Calculated properties

Q: What does HISS give for monoclinic O4Rb2Zn3 in C2/c, no. 15?
A: The calculated band gap by HISS is 3.99 eV and the calculated excess of the least direct gap over the band gap by HISS is 0.00 eV.

Task: estimate the r2SCAN+rVV10 result for tetragonal AlNaS4Zn2 in I-42m, no. 121.
Answer: density 3.08 g/cm³, energy above competing phases 57 meV/atom and cohesive energy 3.71 eV/atom

Task: estimate the r2SCAN result for tetragonal LiO2Sc in I41/amd, no. 141.
Answer: formation energy -3.26 eV/atom

Task: estimate the Boltzmann equation in the hybrid HSE06 result for rhombohedral In2Mg3S6 in R3, no. 146.
Answer: share of the lattice thermal conductivity that is tunnelling between modes at 300 K by the Boltzmann equation in HSE06 2.56 %, ratio of the best direction's lattice thermal conductivity to the worst's at 300 K by the Boltzmann equation in HSE06 1.17, lattice thermal conductivity in its worst direction at 300 K by the Boltzmann equation in HSE06 4.50 W/(m K), mean width of the phonons, as a share of their frequency, at 300 K by the Boltzmann equation in HSE06 1.36 % and mean lattice thermal conductivity in HSE06 at 300 K 4.75 W/(m K)

Task: estimate the Kwant, on bands from HSE06 with spin-orbit coupling result for trigonal BiO6PtSb in P-31c, no. 163 (remark: or less).
Answer: tunnelling current at a reverse bias of 0.3 V -6 log₁₀ of A/cm²

Q: What does r2SCAN give for ThHf2Co9 in R-3m?
A: The formation energy is -0.16 eV/atom.

Q: What does PBE0 give for NaInW2O8 in P2/c?
A: The calculated band gap is 5.60 eV.

Task: estimate the r2SCAN result for tetragonal GaNiZn in P42/mmc, no. 131.
Answer: magnetic moment 0.00 μB/atom

Task: estimate the r2SCAN, at 300 K with vibrations result for TaB in Cmcm.
Answer: volume at 300 K with vibrations by r2SCAN 11.31 Å³ per atom
Experiment gives it a volume of 11.21 Å³/atom (diffraction).

Task: estimate the phonons alone in r2SCAN, at 300 K result for cubic Rh in Fm-3m, no. 225.
Answer: mean free path of electrons at 300 K in r2SCAN, with any correction for spin-orbit coupling 7.7 nm and phonon-limited resistivity at 300 K in r2SCAN, with any correction for spin-orbit coupling 4.58 μΩ cm

Q: What does Boltzmann equation in r2SCAN give for rhombohedral B2O6Sr3 in R-3c, no. 167?
A: The share of the lattice thermal conductivity that is tunnelling between modes at 300 K by the Boltzmann equation in r2SCAN is 37.29 %, the ratio of the best direction's lattice thermal conductivity to the worst's at 300 K by the Boltzmann equation in r2SCAN is 1.03, the lattice thermal conductivity in its worst direction at 300 K by the Boltzmann equation in r2SCAN is 1.27 W/(m K), the mean width of the phonons, as a share of their frequency, in r2SCAN at 300 K is 4.5 % and the mean lattice thermal conductivity at 300 K by the Boltzmann equation in r2SCAN is 1.29 W/(m K).

Task: estimate the PBEsol, with independent particles result for monoclinic B2La5N4O2 in C2/m, no. 12 (gap: HSE06, wavelength: 248, period: 100, width: 30, height: 150).
Answer: film's refractive index n at 248 nm 2.53 and film's extinction coefficient k at 248 nm 1.15

Q: What does r2SCAN+rVV10 give for a (221) slab of cubic CaIn in Pm-3m, no. 221 (remark: perhaps lowered by a distortion)?
A: The surface energy is 0.91 J/m2.

Task: estimate the a thermal average over PBEsol's bands (fitted to HSE06's, with spin-orbit coupling) result for rhombohedral O6Rb2TeTi in R3, no. 146.
Answer: holes' conductivity mass on HSE06's bands 13.82 mₑ

Task: estimate the HSE06 result for γ-O8Pb3V2.
Answer: calculated band gap 4.35 eV

Task: estimate the r2SCAN, from the Fermi surface result for tetragonal O9Sr2Ta5 in P4/mmm, no. 123.
Answer: mean plasma frequency 3.18 eV

Task: estimate the r2SCAN result for a (11-20) slab of wurtzite SZn.
Answer: surface energy 0.50 J/m2

Q: What does r2SCAN+rVV10 give for spinel In2MgS4?
A: The lattice thermal conductivity along a at 300 K by the Boltzmann equation in r2SCAN is 7.03 W/(m K), the lattice thermal conductivity along b at 300 K by the Boltzmann equation in r2SCAN is 7.03 W/(m K), the lattice thermal conductivity along c at 300 K by the Boltzmann equation in r2SCAN is 7.03 W/(m K), the free path beyond which half of the heat is carried at 300 K by the Boltzmann equation in r2SCAN is 137.9 nm, the mean lattice thermal conductivity with one isotope of each element at 300 K by the Boltzmann equation in r2SCAN is 7.05 W/(m K) and the share of the heat-carrying phonons' scattering that is by four-phonon collisions at 300 K by the Boltzmann equation in r2SCAN is 8.2 %.

Task: estimate the r2SCAN result for orthorhombic CaLi4Zn2 in Cmmm, no. 65.
Answer: density 2.27 g/cm³, energy above competing phases 30 meV/atom, cohesive energy 1.73 eV/atom and states at Fermi level 0.43 per eV per atom

Task: estimate the r2SCAN result for monoclinic C3TaZr2 in C2/m, no. 12.
Answer: phonon-limited resistivity at 300 K along the best direction in r2SCAN 16.86 μΩ cm

Q: What does Kwant, on bands from HSE06 with spin-orbit coupling give for orthorhombic HfO4Sn in Cmmm, no. 65 (remark: or more)?
A: The tunnelling resistance at zero bias is 5 log₁₀ of Ω cm².

Task: estimate the HSE06, on the structure from r2SCAN+U result for orthorhombic CaMoO3 in Pnma, no. 62.
Answer: electronic permittivity 6.62

Task: estimate the r2SCAN result for o-MAX AlC2Mo2Ti.
Answer: calculated band gap 0.00 eV

Q: What does r2SCAN give for monoclinic B2Fe5 in C2/c, no. 15?
A: The shear modulus is 86 GPa and the Young's modulus is 226 GPa.